DFT results

| crystal | space group | case | theory | remark | net magnetic moment μ [Bohr magnetons per atom] | lab value |
|---|---|---|---|---|---|---|
| MnGa2SiO6 | P-6m2 | at 9 GPa | TPSS | - | 0.4 | - |
| lithium chromium titanium oxide | Imma, #74 | (010) in-plane biaxial strain of +0.8% | LDA | - | 0.0 | - |
| Li₂MnGe₂ | Imma, #74 | - | PBE | - | 0.0 | - |
| Li₄MnCo₃O₈ | R-3m, #166 | - | r2SCAN | doubtful: the run may have ended in a false, metastable or unconverged electronic or spin state | 0.9 | - |
| zinc chromite | I4₁/amd, #141 | (001) in-plane biaxial strain of +2.25% | HSE06 | - | 0.0 | - |
| MnRuGa2 | P4/mmm | - | BLYP | - | 0.6 | - |
| epsilon-HFeO₂ | - | - | PBEsol | - | 0.2 | - |
| MnFeTi4O8 | F-43m | - | PBEsol | - | 0.5 | - |
| HfNbV₂O₈ | P2/m, #10 | (001) plane strained biaxially by +4.5%, remaining dimensions unchanged | LDA | - | 0.2 | - |
| Li₄Co₃Sn₅O₁₆ | Cm, #8 | - | PBE+U | - | 0.1 | - |
| LaBiFe₂O₆ | R3, #146 | (0001) plane strained biaxially by +1.6%, remaining dimensions unchanged | HSE06 | - | 1.0 | - |
| MgNd | P4/mmm, #123 | - | r2SCAN | - | 0.0 | - |
| K₃MoBr₆ | Fm-3m, #225 | - | SCAN | - | 0.3 | - |
| ZrNbTi₂O₈ | C222, #21 | (010) in-plane biaxial strain of +2.4% | PBE | - | 0.0 | - |
| cobalt metal | Im-3m, #229 | - | PBE | - | 1.8 | saturation moment per atom = 1.41 μB (bcc) |
| BaVO₂S | Pmm2, #25 | uniaxial [010] strain of +0.75% | PBE | - | 0.2 | - |
| Na2CoSnO4 | C2/m | - | r2SCAN | - | 0.4 | - |
| Mn₂SSe | P-6m2, #187 | uniaxial [1-100] strain of -1% | LAK | - | 0.0 | - |
| VGe3 | Pm-3n | +2.4% uniaxial strain along [111] | PBEsol | - | 0.4 | - |
| manganese thiophosphate | C2/m, #12 | (001) plane strained biaxially by +1.6%, remaining dimensions unchanged | LDA | - | 0.0 | - |
| bcc elemental iron | Im-3m, #229 | uniaxial [001] strain of +1.2% | PBE | - | 2.1 | unstrained Fe (bcc, Im-3m): saturation moment per atom = 2.2 μB |
| fcc nickel | - | (111) plane strained biaxially by +2.4%, remaining dimensions unchanged | PBE | - | 0.6 | unstrained Ni (Fm-3m): saturation moment per atom = 0.6 μB (bulk value) |
| RuCo₃ | C2/m, #12 | in the FeCo₃ lattice | LDA | - | 0.5 | - |
| MnFePtPd | P4mm, #99 | - | LDA | not the ground state | 1.9 | - |
| Ni₂HfTiO₆ | R3, #146 | (0001) in-plane biaxial strain of -0.8% | PBEsol | - | 0.4 | - |
| KCo₂Hg₉ | P6/mmm, #191 | - | PBE | - | 0.2 | - |
| Fe4Co | Fmmm | - | LDA | - | 2.4 | - |
| Cr₂MoO₉ | P4/mmm, #123 | - | revPBE | - | 0.0 | - |
| FeNi2 | Fd-3m | - | AM05 | - | 1.3 | FeNi2 (alloy, Fm-3m): saturation moment per atom = 1.444 μB (2 K, SQUID) |
| cobaltous chloride | - | ultrathin sheet, in-plane uniaxial ε = +0.5%, ⊥ shortest lattice translation | PBE+U | - | 1.0 | - |
| Fe₂CoMn | P4/mmm, #123 | - | PBEsol | doubtful | 0.8 | - |
| Co₄Cu₃Al₇ | P3m1, #156 | +1.6% strain along [11-20], no Poisson relaxation | PBE | - | 0.2 | - |